First-principles data

| Crystal | Space group | Case | lab value | Method | Result |
|---|---|---|---|---|---|
| fcc Ag | - | - | shear modulus 30 GPa (bulk), Young's modulus 75 GPa (293 K), C11 122 GPa (fcc), C12 93.4 GPa (fcc, 298 K), C44 44.8 GPa (single crystal, 293 K, ultrasonic) | MACE-MPA-0 (machine-learned potential) | shear modulus (VRH average) 26.23 GPa; Young's modulus (Voigt–Reuss–Hill average) 71.14 GPa; elastic stiffness c11 100.3 GPa; elastic stiffness c12 73.50 GPa; elastic stiffness c44 40.98 GPa |
| trigonal Hf₂N₂Se | P3̄m1 | with the lattice vectors of Hf₂N₂S | - | SevenNet-0 (machine-learned potential) | shear modulus (VRH average) 59.18 GPa; Young's modulus (Voigt–Reuss–Hill average) 161.9 GPa; elastic stiffness c11 306.1 GPa; elastic stiffness c12 200.3 GPa; elastic stiffness c13 148.2 GPa; elastic stiffness c33 261.2 GPa |
| cubic ZrSi (zirconium silicide) | Fm3̄m | - | - | PET-OMat-S (machine-learned potential) | shear modulus (VRH average) 41.52 GPa; Young's modulus (Voigt–Reuss–Hill average) 110.6 GPa; elastic stiffness c11 265.1 GPa; elastic stiffness c12 31.69 GPa; elastic stiffness c44 17.17 GPa |
| cubic Cs₂InScH₆ (cesium indium scandium hydride) | Fm3̄m | - | - | MACE-MPA-0 (machine-learned potential) | shear modulus (VRH average) 19.34 GPa; Young's modulus (Voigt–Reuss–Hill average) 46.60 GPa; elastic stiffness c11 59.88 GPa; elastic stiffness c12 9.51 GPa; elastic stiffness c44 16.19 GPa; Poisson's ratio from the Hill-averaged bulk and shear moduli 0.205 |
| tetragonal Fe₂CoNi intermetallic | P4/mmm | - | - | MEAM (force field) | shear modulus (VRH average) 57.42 GPa; Young's modulus (Voigt–Reuss–Hill average) 156.9 GPa; elastic stiffness c11 211.6 GPa; elastic stiffness c12 191.9 GPa; elastic stiffness c13 183.6 GPa; elastic stiffness c33 226.5 GPa |
| zinc-blende GaSb | F4̄3m | - | shear modulus 35.4 GPa (zincblende, isotropic polycrystal average), Young's modulus 88 GPa (zincblende, isotropic polycrystal average), C11 88.38 GPa (zinc blende, 300 K), C12 40.23 GPa (cubic), C44 43.16 GPa (298 K, ultrasonic wave velocities), Poisson's ratio 0.31 (zincblende) | SevenNet-0 (machine-learned potential) | shear modulus (VRH average) 16.15 GPa; Young's modulus (Voigt–Reuss–Hill average) 42.85 GPa; elastic stiffness c11 58.63 GPa; elastic stiffness c12 32.53 GPa; elastic stiffness c44 18.62 GPa; Poisson's ratio from the Hill-averaged bulk and shear moduli 0.327 |
| Cd2ZnSeTe2 | P3m1 | - | - | Stillinger-Weber (force field) | shear modulus (VRH average) 24.06 GPa; Young's modulus (Voigt–Reuss–Hill average) 62.27 GPa; elastic stiffness c11 83.46 GPa; elastic stiffness c12 33.93 GPa; elastic stiffness c13 32.20 GPa; elastic stiffness c33 90.53 GPa |
| trigonal HfTiTaN₃ (hafnium titanium tantalum nitride) | P3̄m1 | P3̄m1 site ordering, fraction of unlike pairs = 33% | - | MACE-MPA-0 (machine-learned potential) | shear modulus (VRH average) 108.7 GPa; Young's modulus (Voigt–Reuss–Hill average) 288.7 GPa; Γ-point frequency of the computational cell's topmost phonon branch 523.9 cm⁻¹; energy relative to the ordered P3m1 structure -0.290 meV/atom; Poisson's ratio from the Hill-averaged bulk and shear moduli 0.328; isotropic aggregate V_P 6.037 km/s |